Computed values

PET-OMat-S (machine-learned potential) predicts that hexagonal Mn<sub>6</sub>IrPt [P-6m2] has a mean atomic volume of 11.7 Å^3/atom. r²SCAN+D3(BJ)-ATM predicts that orthorhombic In<sub>4</sub>PAs<sub>2</sub>Sb [Amm2] has a mean atomic volume of 29.1 Å^3/atom. DFT (LDA) gives rock-salt ZnTe [Fm-3m] a mean atomic volume of 22.3 Å^3/atom. In the lab, ZnTe (F-43m) shows a volume of 28.22 Å³/atom (diffraction). PET-OMAD-S (machine-learned potential) predicts that tetragonal KNa<sub>2</sub>BN<sub>2</sub> [I4/mmm] has a mean atomic volume of 15.2 Å^3/atom. PET-MAD-S 1.6 (machine-learned potential) gives monoclinic Cd<sub>8</sub>S<sub>5</sub>Se<sub>3</sub> [Pm] (under uniaxial strain of +0.5% in the [001] direction) a mean atomic volume of 26.6 Å^3/atom. DFT-r2SCAN gives monoclinic SiGe<sub>5</sub>N<sub>8</sub> [Cc] (-1.6% (001) biaxial strain) a mean atomic volume of 11.8 Å^3/atom. DFT-PBE predicts that monoclinic Fe<sub>2</sub>CoPdNi<sub>4</sub> [C2/m] has a mean atomic volume of 11.8 Å^3/atom. MACE-MPA-0 (machine-learned potential) gives tetragonal Cu<sub>2</sub>In<sub>5</sub> [I4/mmm] (external pressure of 8 GPa) a mean atomic volume of 19.5 Å^3/atom.